Calculated properties

Q: What does DFT-PBEsol give for PtFe₅ in C2/m (spins ferromagnetic)?
A: The cell parameter a is 9.159 Å, the length of lattice vector b is 2.862 Å, the lattice parameter c is 5.788 Å, the ρ is 10.94 g/cm3, the average distance from each atom to its closest neighbor is 2.451 Å and the conventional unit cell angle β is 108.3 °.

Q: What does HSE06+D3 give for C4H16B5NO11 in P1 (+1.5% biaxial strain in the (001) plane)?
A: The cell parameter a is 9.030 Å, the length of lattice vector b is 9.507 Å, the lattice parameter c is 9.559 Å, the ρ is 1.480 g/cm3, the average distance from each atom to its closest neighbor is 1.150 Å and the shortest B–X distance (X in the first shell) is 1.352 Å.

Q: What does DFT-HSE06 give for C40 CrSi2 in P6222?
A: The cell parameter a is 4.348 Å, the lattice parameter c is 6.276 Å, the ρ is 5.245 g/cm3, the average distance from each atom to its closest neighbor is 2.438 Å, the shortest Si–X distance (X in the first shell) is 2.437 Å and the longest Si–X distance (X = first-shell neighbor) is 2.515 Å.
Experimentally, it has a = 4.431 Å (C40 type, 298 K) and a density of 4910 kg/m³ (C40).

Task: estimate the DFT-r2SCAN result for Y6IrO12 in R-3 (+3% uniaxial strain along [0001]).
Answer: cell parameter a 9.686 Å, lattice parameter c 9.611 Å, ρ 5.854 g/cm3, average distance from each atom to its closest neighbor 2.103 Å, shortest O–X distance (X in the first shell) 1.961 Å and longest O–X distance (X = first-shell neighbor) 2.316 Å

Task: estimate the DFT-HSE06 result for MgCu₂SiTe₄ in I-42m.
Answer: cell parameter a 6.151 Å, lattice parameter c 11.85 Å, ρ 5.110 g/cm3 and average distance from each atom to its closest neighbor 2.585 Å

Q: What does DFT-HSE06 give for ordered Ge₁.₅Si₁.₅N₄ in R3 (-1.5% uniaxial strain along [0001])?
A: The cell parameter a is 9.371 Å, the lattice parameter c is 5.647 Å, the ρ is 4.805 g/cm3, the average distance from each atom to its closest neighbor is 1.754 Å, the shortest N–X distance (X in the first shell) is 1.721 Å and the longest N–X distance (X = first-shell neighbor) is 1.842 Å.

Task: estimate the r²SCAN+rVV10 result for lead sesquioxide (Pb₂O₃) in R-3.
Answer: cell parameter a 5.748 Å, lattice parameter c 17.60 Å, ρ 9.148 g/cm3 and average distance from each atom to its closest neighbor 2.205 Å
Measurements on Pb2O3 (monoclinic, P21/c) find a density of 10.05 g/cm³.

Q: What does DFT-r2SCAN give for AgZn2GaTe4 in I-42m?
A: The cell parameter a is 6.232 Å, the lattice parameter c is 12.19 Å, the ρ is 5.742 g/cm3 and the average distance from each atom to its closest neighbor is 2.658 Å.

Task: estimate the DFT-HSE06 result for LuBiC3N6 in R3 (-2% biaxial strain in the (0001) plane).
Answer: cell parameter a 6.347 Å, lattice parameter c 15.13 Å, ρ 4.757 g/cm3, average distance from each atom to its closest neighbor 1.408 Å, shortest N–X distance (X in the first shell) 1.204 Å and longest N–X distance (X = first-shell neighbor) 1.238 Å

Q: What does DFT-r2SCAN give for Ta₂Se₃ in P2₁/m (+3% biaxial strain in the (001) plane)?
A: The cell parameter a is 6.810 Å, the length of lattice vector b is 3.528 Å, the lattice parameter c is 9.206 Å, the ρ is 9.361 g/cm3, the average distance from each atom to its closest neighbor is 2.582 Å and the shortest Se–X distance (X in the first shell) is 2.525 Å.
In the lab, Ta2Se3 (P21/m) shows a = 6.495, b = 3.408, c = 9.206 Å (cell quoted from ICSD 42982, on the paper's own axes). In the lab, unstrained Ta2Se3 (Mo2S3 type, P21/m) shows a density of 10.04 g/cm³ (X-ray density, X-ray diffraction).

Task: estimate the DFT-r2SCAN result for CuPdAu₇ in P-31m.
Answer: cell parameter a 4.998 Å, lattice parameter c 13.88 Å, ρ 17.12 g/cm3 and average distance from each atom to its closest neighbor 2.801 Å

Q: What does DFT-r2SCAN give for TiCu₅Au₄ in C2/m?
A: The cell parameter a is 8.386 Å, the length of lattice vector b is 3.889 Å, the lattice parameter c is 8.837 Å, the ρ is 13.32 g/cm3, the average distance from each atom to its closest neighbor is 2.669 Å and the conventional unit cell angle β is 93.55 °.